DFT results

Q: What does r2SCANh give for Na2CdGe2S6 [Cc] (on the r2SCAN structure)?
A: The calculated smallest direct gap is 3.43 eV.

Task: estimate the HSE06 result for trigonal Sr3Ga3TaSi2O14 [P321, #150].
Answer: calculated smallest direct gap 5.90 eV

Q: What does optB88-vdW give for wadeite-type K2Si4O9?
A: The calculated smallest direct gap is 5.11 eV.

Task: estimate the evGW0 result for calomel (HgCl) (on the r2SCAN+rVV10 structure).
Answer: calculated smallest direct gap 4.71 eV

Q: What does HSE06+D3 give for monoclinic KLuW2O8?
A: The calculated smallest direct gap is 5.17 eV.

Task: estimate the r2SCAN0 result for Ca2ZnSi2O7 [P-421m].
Answer: calculated smallest direct gap 7.42 eV

Task: estimate the HSEsol result for rock-salt EuTe.
Answer: calculated smallest direct gap 1.60 eV

Q: What does PBE0 give for Cs2AgBiBr6 double perovskite (on the r2SCAN+rVV10 structure)?
A: The calculated smallest direct gap is 3.85 eV.
Experiment gives Cs2AgBiBr6 (Fm-3m) a smallest direct gap of 2.5 eV (film, optical absorption).

Q: What does B3LYP give for orthorhombic BiTaO4 (on the r2SCAN structure)?
A: The calculated smallest direct gap is 4.85 eV.
In experiments on BiTaO4 (P-1), the band gap is 3.06 eV (powder, UV-vis diffuse reflectance).

Q: What does HSE06 give for rock-salt TmTe [Fm-3m] (4f electrons in the valence)?
A: The calculated smallest direct gap is 0.81 eV.
When TmTe (Fm-3m) is measured, the band gap is 0.3 eV (rocksalt).

Q: What does B3LYP give for zinc-blende ZnSe [F-43m] (on the r2SCAN structure)?
A: The calculated smallest direct gap is 2.63 eV.
Experiment gives ZnSe (F-43m) a band gap of 2.6 eV (cubic).

Task: estimate the HISS result for hexagonal Mn2Mo3O8 [P6_3mc, #186] (on the r2SCAN+U structure).
Answer: calculated smallest direct gap 3.29 eV

Task: estimate the HISS result for monoclinic Pb3Bi(PO4)3 [Cc, #9] (on the r2SCAN structure).
Answer: calculated smallest direct gap 5.72 eV

Q: What does HISS give for orthorhombic FeOCl [Pmmn, #59] (on the r2SCAN+U+rVV10 structure)?
A: The calculated smallest direct gap is 3.78 eV.

Task: estimate the G0W0 from HSE06 result for omeiite (OsAs2) [Pnnm, #58] (on the r2SCAN structure).
Answer: calculated smallest direct gap 1.39 eV

Q: What does RPBE give for orthorhombic GeS (remark: it relaxed far from the starting structure)?
A: The calculated smallest direct gap is 1.76 eV.
Experiment gives it a smallest direct gap of 1.59 eV (single crystal, 295 K, photoreflectance).

Q: What does HSEsol give for Na2Ta4O11 [R-3c]?
A: The calculated smallest direct gap is 5.21 eV.
When it is measured, the smallest direct gap is 4.5 eV (powder, UV-vis diffuse reflectance).

Q: What does HISS give for orthorhombic Cs2Hg3S4 [Ibam, #72] (on the r2SCAN+rVV10 structure)?
A: The calculated smallest direct gap is 3.36 eV.
Experiment gives it a band gap of 2.81 eV (direct).

Task: estimate the revPBE result for orthorhombic K4Nb2S11 [Pca2_1, #29].
Answer: calculated smallest direct gap 1.50 eV

Q: What does HSEsol give for perovskite BaZrS3?
A: The calculated smallest direct gap is 1.70 eV.
Experiment gives it a band gap of 1.78 eV (powder, diffuse reflectance).

Task: estimate the LC-ωPBE result for rhombohedral B4C [R-3m] (on the r2SCAN structure).
Answer: calculated smallest direct gap 7.52 eV
Experiment gives it a band gap of 2.09 eV (boron carbide, exact stoichiometry not stated; later revised value).

Task: estimate the G0W0 from HSE06 result for rock-salt CrN [Fm-3m, #225] (on the r2SCAN structure).
Answer: calculated smallest direct gap 2.01 eV

Q: What does HSE06 with spin-orbit coupling give for tetragonal TlInSe2 (on the r2SCAN+rVV10 structure)?
A: The calculated smallest direct gap is 0.89 eV.
Experiment gives TlInSe2 (I4/mcm) a smallest direct gap of 1.36 eV (TlSe type, single crystal, forbidden direct transition, extrapolated to zero pressure, optical absorption).

Q: What does DD-RSH-CAM with spin-orbit coupling give for tetragonal Tl6SI4 [P4/mnc, #128] (on the r2SCAN+rVV10 structure)?
A: The calculated smallest direct gap is 2.01 eV.
In the lab, it shows a band gap of 2.04 eV.

Q: What does HSE06+D3 give for H-form P4O10?
A: The calculated smallest direct gap is 7.85 eV.

Q: What does HSE06+D3 give for NaVSi2O6 [C2/c]?
A: The calculated smallest direct gap is 3.38 eV.

Task: estimate the r²SCAN result for Sr-åkermanite (Sr2MgSi2O7) [P-42_1m, #113].
Answer: calculated smallest direct gap 5.56 eV

Task: estimate the r2SCAN, corrected for spin-orbit coupling result for orthorhombic PbVO3Cl [Pnma, #62].
Answer: calculated smallest direct gap 2.49 eV
Measurements on it find a band gap of 2.25 eV (powder, diffuse reflectance).

Task: estimate the G0W0 from r2SCAN result for vacancy-ordered double perovskite Rb2TeBr6 [Fm-3m] (on the r2SCAN+rVV10 structure).
Answer: calculated smallest direct gap 3.72 eV

Task: estimate the MS2 result for trigonal SbI3.
Answer: calculated smallest direct gap 2.30 eV
Experimentally, SbI3 (R-3) has a band gap of 2.3 eV.

Task: estimate the TASK result for Li2In2GeS6 [Cc] (on the r2SCAN structure).
Answer: calculated smallest direct gap 3.24 eV
Experimentally, Li2In2GeS6 (Cc) has a band gap of 3.45 eV.

Task: estimate the LAK result for spinel CdCr2S4 [Fd-3m].
Answer: calculated smallest direct gap 1.83 eV